Simulation summary

Rb2NaScCl6 in #225, using the Rb2NaAlCl6 cell parameters
functional: HSEsol
calculated band gap: 5.52 eV

YRhAuIn in #47
functional: optB88-vdW
calculated band gap: 0.00 eV

RbCsMgBr4 in I4mm
functional: HSE06
calculated band gap: 4.93 eV

half-Heusler lithium magnesium nitride
functional: PBE0@PBE
calculated band gap: 4.20 eV
observed: LiMgN (alloy, Fm-3m): band gap = 3.3 eV

ScPd5Sb in P4/mmm, on the lattice of ScPd5As
functional: PBEsol
calculated band gap: 0.00 eV

wurtzite carborundum, ε_biax = +0.8% in the (11-20) plane
functional: r2SCAN0
calculated band gap: 4.07 eV
observed: unstrained SiC (2H, P63mc): band gap = 3.2 eV

ordered Cd0.25Hg0.75Te in #121
functional: HSE12
calculated band gap: 0.52 eV

Mo3Cu in Cmmm
functional: AM05
calculated band gap: 0.00 eV

scandium orthophosphate in #14, using the ScSbO4 cell parameters
functional: HSE12
calculated band gap: 4.30 eV
observed: unstrained ScPO4 (I41/amd): band gap = 7.2 eV

NaAg3HfS4 in #215
functional: LDA
calculated band gap: 1.13 eV

B1 scandium mononitride
functional: r2SCAN
calculated band gap: 0.33 eV
observed: band gap = 1.2 eV (rock salt, ARPES)

AuPbAs in #160
functional: evGW0@r2SCAN
calculated band gap: 0.36 eV

ordered CdS0.75Se0.25 in #115
functional: LDA
calculated band gap: 0.62 eV

Sr5Se3STe in #8
functional: DD-r2SCANH
calculated band gap: 3.65 eV

RbNbS2 in P-6m2, on the lattice of KNbS2
functional: HSE06
calculated band gap: 1.15 eV

Sr2AuO2Br in #166
functional: M08-HX
calculated band gap: 6.21 eV

Zn2Si in #225, ε_biax = +1% in the (001) plane
functional: LDA
calculated band gap: 0.00 eV

IrPtO4 in #65
functional: vdW-DF
calculated band gap: 0.00 eV

SnPb2SiO8 in Cmmm
functional: HISS+SOC
calculated band gap: 2.23 eV

ZrNbAl4 in #216, ε_biax = +1% in the (001) plane
functional: MS0
calculated band gap: 0.00 eV

CuZn3Te4 in P-43m, -2% biaxial strain in the (110) plane
functional: r2SCAN
calculated band gap: 0.00 eV

In6AlAs6Sb in R3m, on the lattice of In6AlP6Sb
functional: HSE06
calculated band gap: 0.27 eV

TaIrPtNi in #119
functional: AM05
calculated band gap: 0.00 eV

HgTlCl in #129
functional: HSE12
calculated band gap: 0.00 eV

ordered Cd0.25Zn0.75Te in #115, ε_biax = +0.8% in the (001) plane
functional: r2SCAN
calculated band gap: 1.53 eV

Pb3SnSeTe3 in #123, ε_biax = +3% in the (001) plane
functional: optB88-vdW
calculated band gap: 0.16 eV

SrYZn2Ga2 in #164
functional: HSE06
calculated band gap: 0.00 eV

Al4NAs3 in #38
functional: r2SCAN+rVV10
calculated band gap: 0.00 eV

Ir4NiSi2 in R-3m, +1.5% biaxial strain in the (0001) plane
functional: LAK
calculated band gap: 0.00 eV

Hf2TaIr in #123
functional: optPBE-vdW
calculated band gap: 0.00 eV

Ta2WMoAs4 in Amm2, on the lattice of Ta2WMoP4
functional: LDA
calculated band gap: 0.00 eV

KTlInTaSe4 in #23
functional: r2SCAN+D3(BJ)
calculated band gap: 1.93 eV